Formula; Space group; Case; measured; Method; Calculated band gap [eV]
Ir2CoAl4; R-3m; (0001) surface, 13.3 Å film; -; PBEsol; 0.00
Au2Cu8Si; -; (100) film, about 13 Å thick (on the ordered crystal's own axes), with Ag for the outermost Au; -; HSE06; 0.00
Zr2Ti2C3; C2/m; -; -; r2SCAN; 0.00
ZrCoGe; Pnma; (001) surface, 7.1 Å film; -; HSE06; 0.00
ScAl4N5; Immm; -; Al0.8Sc0.2N (alloy, P63mc): band gap 5.0 eV (film, absorption edge from spectroscopic ellipsometry); r2SCAN; 2.20
AgCuGa2Te3Se; P1; -; -; r2SCAN; 0.61
LiCo6Ge6; P6/mmm; (10-11) surface, 11.2 Å film; -; SOGGA; 0.00
Ti3Fe; Pm-3n; -; -; r²SCAN-L; 0.00
YGeBi; Cmcm; (001) surface, 8.3 Å film; -; PBEsol; 0.00
Na3LiS4; C222; -; -; optB88-vdW; 1.43
CaLaAsSe; R3m; (11-20) surface, 8.6 Å film; -; HSE06; 1.49
BaPt3(10-10) surface; R-3m; slab thickness = 3.9 Å; -; HSE06; 0.00
Ti5In2Sb; I4/mmm; (100) surface, 10.4 Å film; -; HSE12s; 0.00
ScTeSe(010) surface; Cmcm; slab thickness = 14.5 Å; -; HSE06; 0.00
Ba4SnS5; I4/m; -; -; ωB97X; 6.63
Hf2Ti2N; Cmmm; -; -; HSE06; 0.00
chalcopyrite GaAlAs2(110) surface; -; slab thickness = 14.0 Å; -; PBEsol; 0.71
BaAu3Si(11-20) surface; R3m; slab thickness = 16.9 Å; -; HSE06; 0.00
Y6Al2C; Fm-3m; (111) surface, 16.6 Å film; -; HISS; 0.00
TaSe2H; R3m; -; -; r²SCAN+D3(BJ); 1.85
Nb3VO10; P1; -; -; evGW0@PBEsol; 3.90
Sr2Au2PAs(11-20) surface; P-6m2; slab thickness = 8.8 Å; -; HSE06; 1.02
HfCo2Al5(100) surface; I4/mmm; slab thickness = 7.9 Å; -; HSE06; 0.00
CsRb2Au3SbAs; Cm; -; -; HSE06; 1.64
Y3PTe2(10-10) surface; P-3m1; slab thickness = 14.3 Å; -; HSE06; 0.00
Co3Pt5(110) surface; P4/mmm; slab thickness = 3.8 Å; -; PBEsol+DMFT; 0.00
HfTaB4; P6/mmm; -; -; HSE06; 0.00
Ti4AuGaC2; P-6m2; -; -; r²SCAN+SOC; 0.00
Cu3BiSe4; Pmn21; -; -; HSE06; 0.00
Y4Sc3; I4/mmm; -; -; r2SCAN; 0.00
NbNi8; -; (100) surface slab, film thickness ~11 Å, {110}-oriented with respect to the parent cubic axes; -; HSEsol; 0.00
Ga4PAs2Sb; P-4m2; -; -; GW (G₀W₀@r²SCAN); 1.34